{"compound": "Fe3GaZn2", "space_group": "P4/mmm", "method": "DFT-HSE06", "remark": "doubtful", "magnetic moment [μB/atom]": 1.39}
{"compound": "Co7Ni", "space_group": "I4/mmm", "method": "DFT-PBEsol", "remark": "doubtful: it relaxed to a cell whose proportions differ from the given one's by over 8%", "magnetic moment [μB/atom]": 1.55}
{"compound": "RbKMoCl4Br2", "space_group": "C2", "method": "HISS", "magnetic moment [μB/atom]": 0.22}
{"compound": "Tb2O2Te", "space_group": "I4/mmm", "method": "DFT (LDA)", "magnetic moment [μB/atom]": 2.40}
{"compound": "MnFeGe2", "space_group": "Cmmm", "method": "DFT-r2SCAN", "magnetic moment [μB/atom]": 0.93}
{"compound": "MnPtNi2", "space_group": "P4/mmm", "method": "optB88-vdW", "magnetic moment [μB/atom]": 1.13}
{"compound": "KV2Br6", "space_group": "P-31m", "system": "spins ferromagnetic", "method": "DFT-r2SCAN", "magnetic moment [μB/atom]": 0.56}
{"compound": "VF3Cl", "space_group": "Pm-3m", "method": "DFT-r2SCAN", "remark": "doubtful: the run may have ended in a false, metastable or unconverged electronic or spin state", "magnetic moment [μB/atom]": 0.37}
{"compound": "MoSbF6", "space_group": "R-3", "system": "lattice parameters set to MoBiF6 values", "method": "MGGAC", "magnetic moment [μB/atom]": 0.38}
{"compound": "EuMgBi2", "space_group": "I4/mmm", "method": "v2-sregTM", "magnetic moment [μB/atom]": 1.72}
{"compound": "MnIrCoGe", "space_group": "F-43m", "method": "TPSS", "magnetic moment [μB/atom]": 1.25}
{"compound": "FeBi2F8", "space_group": "C2/m", "system": "(001)-plane biaxial strain: +0.5%", "method": "DFT-HSE06", "magnetic moment [μB/atom]": 0.36}
{"compound": "Fe7Ni3", "space_group": "C2/m", "system": "uniaxial ε_[001] = +2%, ε_⊥ = 0", "method": "DFT-PBEsol", "magnetic moment [μB/atom]": 1.84, "experiment": "unstrained Fe0.7Ni0.3 (alloy): saturation moment per atom = 2.272 μB (2 K, mean moment, mainly bcc with minor fcc before annealing)"}
{"compound": "CuTa2O6", "space_group": "Cmmm", "method": "DFT-HSE06", "magnetic moment [μB/atom]": 0.11}
{"compound": "FeTi2Si2", "space_group": "P4/mbm", "system": "+1.5% biaxial strain in the (100) plane", "method": "DFT-PBEsol", "magnetic moment [μB/atom]": 0.14}
{"compound": "full-Heusler MnCo2Al", "system": "(110)-plane biaxial strain: +1.6%", "method": "DFT-r2SCAN", "magnetic moment [μB/atom]": 1.03, "experiment": "unstrained MnCo2Al (Fm-3m): saturation moment per atom = 1 μB"}
{"compound": "VMo2TaSe8", "space_group": "P3m1", "system": "uniaxial strain ∥ [11-20]: -0.75%", "method": "r²SCAN+rVV10", "magnetic moment [μB/atom]": 0.14}
{"compound": "MoCo7", "space_group": "Pmmm", "method": "DFT-PBEsol", "magnetic moment [μB/atom]": 1.09}
{"compound": "Ni7Ge", "space_group": "P-6m2", "method": "DFT-r2SCAN", "magnetic moment [μB/atom]": 0.48}
{"compound": "Be5Fe", "space_group": "F-43m", "system": "↑↓↑↓ spin stacking of (001) planes", "method": "mTASK", "magnetic moment [μB/atom]": 0.00}
{"compound": "Co2NiPt3", "space_group": "P3m1", "method": "DFT-PBEsol", "magnetic moment [μB/atom]": 0.90}
{"compound": "Co2B", "space_group": "I4/mcm", "method": "DFT-PBEsol", "magnetic moment [μB/atom]": 0.58, "experiment": "saturation moment per atom = 0.5222 μB (single crystal, easy-axis spontaneous magnetization from Arrott-Belov plots)"}
{"compound": "FeSn2", "space_group": "Fddd", "method": "SCAN+rVV10", "magnetic moment [μB/atom]": 0.78}
{"compound": "CuCl2", "system": "ultrathin sheet, +2.4% in-plane uniaxial strain perpendicular to the shortest lattice vector, other dimensions fixed", "method": "r²SCAN+D4", "magnetic moment [μB/atom]": 0.33}